Calculated properties

| Compound | Symmetry | Case | Functional | Result | experiment |
|---|---|---|---|---|---|
| GaAlB2N4 | R3m | -0.5% biaxial strain in the (0001) plane | r2SCAN | a-axis lattice constant 2.853 Å; c 28.34 Å; density ρ 4.347 g cm⁻³; average distance from each atom to its closest neighbor 1.661 Å; shortest Ga–neighbor distance in the first coordination shell 1.856 Å; maximum first-shell bond length around gallium 1.934 Å | - |
| trigonal AgYTe<sub>2</sub> | P3m1 | - | PET-OMAD-S (machine-learned potential) | isotropic average of the lattice thermal conductivity tensor at room temperature 1.055 W/(m·K); κ<sub>L</sub> perpendicular to c at room temperature 1.233 W/(m·K); κ<sub>L</sub> along the c axis at room temperature 0.699 W/(m·K); direction-averaged lattice contribution to the thermal conductivity at room temperature with every element isotopically pure 1.057 W/(m·K) | - |
| Cu2Sb-type AlMnGe | - | - | HSE12 | density of states within about 0.2 eV of the Fermi energy 0.217 states/eV per atom; near-E<sub>F</sub> spin polarization 7.33 %; maximum atom-resolved spin moment 4.022 μ_B | ordered moment 1.4 μB (powder, for Mn, neutron diffraction) |
| cubic InSc<sub>2</sub>Mg | Fm-3m | - | PBEsol | V/N 21.7 Å³/atom | - |